According to DFT-r2SCAN, palladium replacing silicon in Mn5Si3-type Y5Si3 (1-in-12 replacement) has a cell length a of 8.448 Å, a lattice constant c of 6.399 Å, a mean dopant-site bond length (CN = 11) of 3.207 Å and a relative change in mean atomic volume of 0.136 %.

At the DFT-r2SCAN level, AgNi3Co4 (space group P2/m, no. 10) shows a cell length a of 4.456 Å, a lattice constant b of 2.518 Å and a lattice constant c of 8.367 Å.

According to DFT-r2SCAN, molybdenum replacing tin in pyrite-type tin dioxide (space group Pa-3, no. 205) (12.5% Mo doping) has a cell length a of 5.093 Å, a mean dopant-site bond length (CN = 6) of 2.046 Å and a relative change in mean atomic volume of -0.445 %.

According to DFT-r2SCAN, strontium replacing barium (4-fold site) in Mg3Ba4 (space group I4/mmm, no. 139) (1-in-20 replacement) has a cell length a of 4.254 Å, a lattice constant c of 35.25 Å, a mean dopant-site bond length (CN = 4) of 3.631 Å and a relative change in mean atomic volume of -0.761 %.

At the DFT-r2SCAN level, bismuth replacing hafnium in HfSe (space group I4_1md, no. 109) (1-in-18 replacement) shows a cell length a of 3.584 Å, a lattice constant c of 12.34 Å, a mean dopant-site bond length (CN = 6) of 2.901 Å and a relative change in mean atomic volume of 2.404 %.

At the DFT-r2SCAN level, lead replacing bismuth (next to 4 Se and 2 Te) in Bi3TeSe3 (space group P2_1/m, no. 11) (1-in-12 replacement) shows a cell length a of 9.239 Å, a lattice constant b of 4.158 Å, a lattice constant c of 12.01 Å, a mean dopant-site bond length (CN = 6) of 3.150 Å and a relative change in mean atomic volume of -0.068 %.

At the r2SCAN+D3(BJ) level, S substituting for Se (site 2 of 2) in NbSe2 (space group P63/mmc) (1 in 32) shows a cell length a of 3.468 Å, a lattice constant c of 24.97 Å, a mean dopant-site bond length (CN = 3) of 2.447 Å and a relative change in mean atomic volume of -0.250 %.

At the DFT-r2SCAN level, Hg2Cd2SSe3 (space group P3m1, no. 156) shows a cell length a of 4.313 Å and a lattice constant c of 14.06 Å.

At the DFT-r2SCAN level, arsenic replacing platinum in L12 Pt3Fe (1-in-24 replacement) (remark: not the ground state) shows a cell length a of 3.893 Å, a mean dopant-site bond length (CN = 12) of 2.761 Å and a relative change in mean atomic volume of 0.266 %.

According to DFT-r2SCAN, Ni5Co3 (space group Cmmm, no. 65) has a cell length a of 6.900 Å, a lattice constant b of 7.140 Å and a lattice constant c of 3.449 Å.

At the DFT-r2SCAN level, selenium replacing iodine in AgBa2O6I (space group R-3, no. 148) (1-in-4 replacement) shows a cell length a of 5.942 Å, a lattice constant c of 14.46 Å, a mean dopant-site bond length (CN = 6) of 1.840 Å and a relative change in mean atomic volume of -3.236 %.

According to DFT-PBEsol, Al2Co2Ir2MnHf (space group P-4m2, no. 115) has a cell length a of 4.199 Å and a lattice constant c of 6.104 Å.

At the DFT-r2SCAN level, CaPb4S5 (space group I4/m) shows a cell length a of 9.377 Å and a lattice constant c of 5.925 Å.

At the DFT-r2SCAN level, titanium replacing tantalum (4-fold site) in Ta3Si (space group P1, no. 1) (1-in-24 replacement) shows a cell length a of 5.112 Å, a lattice constant b of 7.688 Å, a lattice constant c of 7.684 Å, a mean dopant-site bond length (CN = 4) of 2.616 Å and a relative change in mean atomic volume of -0.190 %.

According to DFT-PBEsol, UAsS (space group I4/mmm) has a cell length a of 3.820 Å, a lattice constant c of 15.67 Å, a mass density of 10.02 g/cm3, an average nearest-neighbor distance of 2.714 Å and a minimum interatomic distance of 2.701 Å. Experimentally, UAsS (PbFCl type, P4/nmm) has a density of 9.326 g/cm³ (X-ray diffraction).

According to DFT-r2SCAN, sulfur replacing nitrogen in Mo3TiZr2N6 (space group P312, no. 149) (1-in-18 replacement) (remark: doubtful: the cells may differ in a second way, such as a distortion that only some of them made, so their differences needn't come from the stated change) has a cell length a of 5.149 Å, a lattice constant c of 5.747 Å, a mean dopant-site bond length (CN = 6) of 2.406 Å and a relative change in mean atomic volume of 3.255 %.

At the r2SCAN+D3(BJ) level, In2TeSe (space group P-3m1) shows a cell length a of 4.174 Å, a lattice constant c of 17.37 Å, a mass density of 5.528 g/cm3, an average nearest-neighbor distance of 2.741 Å and a mean interlayer spacing ⟨d⟩ of 8.684 Å.

At the DFT-r2SCAN level, silicon replacing phosphorus (site 5 of 5) in Al3Ga5P5As3 (space group Pm, no. 6) (1-in-10 replacement) shows a cell length a of 7.957 Å, a lattice constant b of 3.893 Å, a lattice constant c of 11.21 Å, a mean dopant-site bond length (CN = 4) of 2.386 Å and a relative change in mean atomic volume of 0.455 %.

According to DFT-r2SCAN, C15 ScIr2 (space group Fd-3m) has a cell length a of 7.373 Å. Experiment gives ScIr2 (Fd-3m) a = 7.348 Å (diffraction).

According to DFT-r2SCAN, lithium replacing tin in SnCd3Se4 (space group I-42m, no. 121) (1-in-4 replacement) has a cell length a of 6.208 Å, a lattice constant c of 12.40 Å, a mean dopant-site bond length (CN = 4) of 2.567 Å and a relative change in mean atomic volume of -3.768 %.

According to DFT-r2SCAN, HfZrCTe (space group P-3m1) has a cell length a of 3.541 Å and a lattice constant c of 13.18 Å.

According to DFT-r2SCAN, molybdenum replacing ruthenium in Al3Ru2 (space group I4/mmm, no. 139) (1-in-10 replacement) has a cell length a of 3.094 Å, a lattice constant c of 14.34 Å, a mean dopant-site bond length (CN = 14) of 2.830 Å and a relative change in mean atomic volume of 1.572 %.

According to DFT-r2SCAN, AgRh2Sr6 (space group P-31m, no. 162) has a cell length a of 7.471 Å, a lattice constant c of 7.245 Å, a mass density of 3.981 g/cm3, an average nearest-neighbor distance of 2.978 Å and a minimum interatomic distance of 2.941 Å.

According to DFT-r2SCAN, Pb substituting for Cr in C40 CrSi2 (space group P6222) (1 in 9) has a cell length a of 4.488 Å, a lattice constant c of 6.428 Å, a mean dopant-site bond length (CN = 10) of 2.716 Å and a relative change in mean atomic volume of 8.081 %.